Simulation summary

At the PET-OMat-S+D3(BJ) (machine-learned potential) level, tetragonal CHN [I4mm] (at 2 GPa) shows a volume of 11.4 Å³/atom.
At the r2SCAN meta-GGA level, Ti3Cu4SiGe [P-62c] shows a volume of 13.8 Å³/atom.
At the HSE06 hybrid DFT level, Ba3GeAlSn2 [Imm2] (-1.5% uniaxial strain along [100]) shows a volume of 34.7 Å³/atom.
According to HSE06 hybrid DFT, Ge3 La4 Li4 Si1 [#5] has a volume of 23.7 Å³/atom.
At the MACE-MPA-0 (machine-learned potential) level, CaNiGa6 [P4/mmm] shows a volume of 18.5 Å³/atom.
At the vdW-DF2 level, Ta1 V1 W2 [#225] shows a volume of 16.8 Å³/atom.
At the rVV10 level, C28H16N2 [#15] (P = 1.5 GPa) shows a volume of 9.2 Å³/atom. When C28H16N2 (C2/c) at ambient pressure is measured, the volume is 10.38 Å³/atom (190 K, diffraction).
According to optPBE-vdW, B1 Pt2 [#58] (P = 4 GPa) has a volume of 13.3 Å³/atom.
At the r2SCAN+rVV10 level, Ni8 Pt1 [#139] (NSP calculation) shows a volume of 10.9 Å³/atom.
According to r2SCAN meta-GGA, Fe2 Ge1 Zr1 [#225] has a volume of 13.3 Å³/atom.
At the LAK level, Fe1 In1 Nb1 Ru1 [#216] (+1.5% equibiaxial strain in (001)) shows a volume of 16.1 Å³/atom.
At the r2SCAN meta-GGA level, Ir4 Mg1 Sc1 [#216] shows a volume of 16.5 Å³/atom.
At the DFT (PBEsol) level, Ba1 Fe1 La1 Nb1 O6 [#82] shows a volume of 12.8 Å³/atom.
According to HSE06 hybrid DFT, Hf5ZrZn2O2 [Amm2] (at 8 GPa) has a volume of 15.7 Å³/atom.
According to PET-OMat-S (machine-learned potential), Cd6BeS3Te4 [R3m] (at 2 GPa) has a volume of 28.6 Å³/atom.
According to r2SCAN meta-GGA, Al1 B2 N2 P1 [#44] has a volume of 9.0 Å³/atom.
At the r2SCAN meta-GGA level, Ag1 Gd1 S2 [#109] shows a volume of 22.5 Å³/atom. Measurements on Ag1 Gd1 S2 (P21) find a volume of 22.65 Å³/atom (diffraction).
At the r2SCAN meta-GGA level, Bi2 O6 W1 [#41] (+1% equibiaxial strain in (100)) shows a volume of 14.2 Å³/atom. In experiments on unstrained Bi2 O6 W1 (Pca21), the volume is 13.55 Å³/atom (diffraction).
According to r2SCAN+D3(BJ), face-centered cubic Ar (+1.6% equibiaxial strain in (111)) has a volume of 38.1 Å³/atom.
At the r2SCAN meta-GGA level, Zr5Ru4In [P4/mmm] shows a volume of 18.3 Å³/atom.
At the MACE-MPA-0 (machine-learned potential) level, Au1 F6 Rb2 Tl1 [#225] shows a volume of 20.1 Å³/atom.
At the r2SCAN+D3(BJ) level, C24H15F6O8BiS8 [#2] shows a volume of 11.3 Å³/atom.
At the DFT-LDA level, Co1 Rh3 [#221] (+1.5% [110] uniaxial strain) (remark: doubtful) shows a volume of 12.6 Å³/atom.
At the PET-OMat-S (machine-learned potential) level, Ir1 Nb1 [#123] shows a volume of 16.2 Å³/atom. In the lab, it shows a volume of 15.68 Å³/atom (diffraction).